First-principles data

Compound, Symmetry, System, Method, Remark, Result, experiment
vacancy-ordered double perovskite rubidium hexabromostannate, -, -, HSE06, -, theoretical energy gap between occupied and unoccupied states 2.376 eV, -
CsI3, Pnma, -, PBE, -, volume per atom 53.5 Å³/atom, volume = 47.45 Å³/atom (diffraction)
NiCu5(0 0 1) surface, P2/m, 12.5 Å thin film, PBE, -, mean nearest-neighbour distance 2.525 angstrom; film thickness measured between the outermost atomic centers 10.38 angstrom; minimum atomic pair distance r_min 2.511 angstrom, -
BaPd2As2, P2/m, "neutral Pd vacancy, 30-atom supercell, referenced to the pure elements", PBE, doubtful: it includes the strain energy of another functional's geometry, formation energy 0.69 eV, -
In2SeS, R3m, -, PET-OMAD-S+D3(BJ) (machine-learned potential), -, volume per atom 25.9 Å³/atom, -
PdNi2(10-10) surface, P-3m1, 11.4 Å thin film, PBE, -, theoretical band-gap energy 0.00 eV, -
HfCoNiSi2, I-4m2, -, PBE, -, mean density of states in a window of roughly ±0.4 eV centred on E_F 0.602 states/eV per atom; spin polarisation near the Fermi level -0.23 %; largest local magnetic moment (spin contribution) 0.529 μ_B, -
Mg4TeSe3, R3m, -, PBE, -, volume per atom 28.7 Å³/atom, -
TaTiRu2, -, "(110) film, about 9 Å thick", PBE, -, mean density of states in a window of roughly ±0.2 eV centred on E_F 0.732 states/eV per atom, -
Y2OTe2, P-6m2, -, PBE, -, lattice parameter a 4.004 angstrom; cell parameter along the c axis 10.05 angstrom; ρ_calc 5.343 g/cm^3; mean nearest-neighbour distance 2.735 angstrom; minimum atomic pair distance r_min 2.312 angstrom, -
EuCo2As2, I4/mmm, -, PBEsol, -, largest local magnetic moment (spin contribution) 6.471 μ_B, -
MgCdZnTe3, P3m1, "neutral Cd self-interstitial, 24-atom supercell, referenced to the pure elements", r²SCAN, -, formation energy 2.25 eV, -
Pb2STe, R-3m, "(11-20) surface, 6.5 Å film", PBEsol, -, surface formation energy 0.55 J/m^2, -
RuCoGa2(1 1 0) surface, P4/mmm, 8.2 Å thin film, PBE, doubtful: it includes the strain energy of another functional's geometry, surface formation energy 1.45 J/m^2, -
Zn3Si2GeN6, P31m, "In on the Si site, site fraction 1/6", WC, -, theoretical widest gap in the density of states around E_F 0.341 eV; theoretical energy gap between occupied and unoccupied states 0.000 eV, -
gahnite (zinc aluminate), -, "neutral Al-on-Zn antisite, 28-atom supercell, referenced to the pure elements", PBEsol+D3(BJ), doubtful: it includes the strain energy of another functional's geometry, formation energy -0.20 eV, -